Simulation summary

Zn2Ge2P3Sb (C2) by DFT (LDA) -> ΔE_f -0.03 eV/atom
BaLaTeS (C2/m) by r²SCAN+SOC -> ΔE_f -2.13 eV/atom
Ta4GeSn3 (P-43m) by AM05 (remark: doubtful: it includes the strain energy of another functional's geometry) -> ΔE_f 1.55 eV/atom
Mo4Al3 (P6/mmm) by TM -> ΔE_f -0.14 eV/atom
NaMgAsO4 (I-4) by hybrid DFT (HSE06) -> ΔE_f -2.02 eV/atom
MoTaNbC3 (P4mm) by DFT-PBEsol -> ΔE_f -0.41 eV/atom
SrLa2Se2F4 (I4/mmm) by SevenNet-0+D3(BJ) (machine-learned potential) -> ΔE_f -3.38 eV/atom
TiSn3S6Te2 (P3m1) by optB88-vdW -> ΔE_f -0.57 eV/atom
Ca2AsH (P-3m1) by hybrid DFT (HSE06) -> ΔE_f -0.72 eV/atom
γ-titanium monoaluminide (P4/mmm) by DFT-PBEsol -> ΔE_f -0.41 eV/atom; vs experimental value: formation enthalpy = -72.7 kJ/mol
Zn2SnSiAs4 (I-4) by DFT (LDA) (remark: doubtful: it includes the strain energy of another functional's geometry) -> ΔE_f -0.15 eV/atom
TiZn3 (P4/mmm) by hybrid DFT (HSE06) -> ΔE_f -0.14 eV/atom
Ag2SnSe2Te (Cmc21) by hybrid DFT (HSE06) -> ΔE_f -0.29 eV/atom
zinc germanium diarsenide (R3m) by PET-OMat-S (machine-learned potential) -> ΔE_f -0.10 eV/atom; vs experimental value: ZnGeAs2 (I-42d): formation enthalpy = -73.2 kJ/mol, or -0.19 eV/atom
Mg2Ir3Sb (P-3m1) by r²SCAN+SOC -> ΔE_f -0.32 eV/atom
Hf3Se2 (I4/mmm) by BEEF-vdW -> ΔE_f -0.90 eV/atom